First-principles data

AlB2-type MnB₂, sheared by +1.12% between the [11̄00] and [0001] axes; DFT-HSE06; magnetic moment per atom: 0.0 μB per atom [measured: unstrained MnB2 (AlB2 type, P6/mmm): saturation moment per atom = 0.0833 μB (bulk magnetic measurements)]
VSe (#194), (0001) biaxial strain, ε = -1%; TASK (remark: not the ground state); electronic density of states near the Fermi level (within about 0.2 eV): 0.255 states/eV per atom; avg. Fermi velocity vF: 1.692 10⁵ m/s; spin polarization P close to the Fermi level: 100 %; highest spin magnetic moment among all atomic sites: 2.786 μB
CoAgAl₂ (#225), P = 5 GPa; PET-OMat-S (machine-learned potential); cell volume per atom: 13 Å3/atom
AlNb3 (Immm); MACE-MPA-0 (machine-learned potential); cell volume per atom: 18 Å3/atom
CrFeIr₂ (#47); DFT-PBEsol; longest Cr bond length in the first coordination shell: 2.656 Å
ordered Cd₀.₄Zn₀.₆Se₀.₆Te₀.₄ (#8); DFT-HSE06; theoretical lowest direct band-gap energy E_dir: 1.583 eV
AuSnBi (#107); rVV10; min. optical phonon freq. at Γ (imag. as negative): 19.05 cm⁻¹
ordered Hf₀.₇₅Zr₀.₂₅S₂ (#166); HSE06+D3; a: 7.258 Å; lattice parameter c: 18.42 Å; density ρ: 5.235 g/cc; nearest-neighbor distance averaged over all atoms: 2.535 Å; minimum first-shell coordination distance d_min of S: 2.532 Å; longest S bond length in the first coordination shell: 2.553 Å
CrS (#194), (0001) biaxial strain, ε = +2.4%; DFT-r2SCAN; cell volume per atom: 16 Å3/atom [measured: unstrained CrS (P63/mmc): volume = 14.81 Å³/atom (diffraction)]
Sn₂GeC (#187); DFT (LDA) (remark: doubtful: it includes the strain energy of another functional's geometry); enthalpy of formation: 0.7 eV atom⁻¹
Nb₂RuCo₃ (#166); RPA@PBEsol (remark: doubtful: it includes the strain energy of another functional's geometry); enthalpy of formation: -0.1 eV atom⁻¹
LaScAl₂O₆ (#123), P = 6 GPa; DFT-PBEsol; harmonic mean of the directional hole effective masses: 0.818 m_0
Y₄RuNi₃ (#139); DFT-PBEsol; enthalpy of formation: -0.3 eV atom⁻¹
PrRhSi (#129); DFT-HSE06; electronic density of states near the Fermi level (within about 0.2 eV): 0.465 states/eV per atom; spin polarization P close to the Fermi level: 68.08 %; highest spin magnetic moment among all atomic sites: 2.089 μB
BaInTe₂F (#123); DFT-PBEsol; electronic density of states near the Fermi level (within about 0.2 eV): 0.314 states/eV per atom; G_Hill: 17.97 GPa; polycrystalline Young's modulus (Hill): 47.76 GPa; elastic constant C11: 92.07 GPa; elastic constant C12: 25.10 GPa; elastic constant C13: 23.40 GPa
Ti6PdPt (Pm-3); OFR2; electronic density of states near the Fermi level (within about 0.2 eV): 1.260 states/eV per atom
ZnHfO₃ (#148); DFT-PBEsol; G_Hill: 41.07 GPa; polycrystalline Young's modulus (Hill): 114.1 GPa; elastic constant C11: 304.4 GPa; elastic constant C12: 170.7 GPa; elastic constant C13: 102.5 GPa
W3Se4 (P63/m); DFT-r2SCAN; elastic constant C44: 59.96 GPa; polycrystalline Poisson's ratio ν (Hill average): 0.272; polycrystalline longitudinal sound velocity: 3.440 km/s; speed of sound (shear waves, polycrystal): 1.925 km/s; ΘD (elastic): 232.8 K
Mn4NiC2As (P-6m2), +0.8% biaxial strain in the (11-20) plane; DFT-HSE06; theoretical bandgap energy: 0.0 eV
Fe₇Co (#166); SevenNet-0 (machine-learned potential); elastic constant C44: 39.55 GPa; polycrystalline Poisson's ratio ν (Hill average): 0.298; polycrystalline longitudinal sound velocity: 4.298 km/s; speed of sound (shear waves, polycrystal): 2.306 km/s; ΘD (elastic): 339.9 K
NaAuTe₂ (#12); DFT-PBEsol; enthalpy of formation: -0.4 eV atom⁻¹
14H-SiC; DFT-PBEsol; theoretical lowest direct band-gap energy E_dir: 2.807 eV [measured: SiC (cubic, F-43m): smallest direct gap = 6.0 eV (300 K)]
rhombohedral Lu₆MoO₁₂, -1% axial strain in the [0001] direction; DFT-r2SCAN (remark: doubtful); conduction-band effective mass: 4.42 m_0
AlIn₂N₂P (#156), sheared by +1.12% between the [112̄0] and [11̄00] axes; DFT-PBEsol; electronic density of states near the Fermi level (within about 0.2 eV): 0.123 states/eV per atom; strain-induced change in total energy: 0.279 meV/atom; shear stress: 0.478 GPa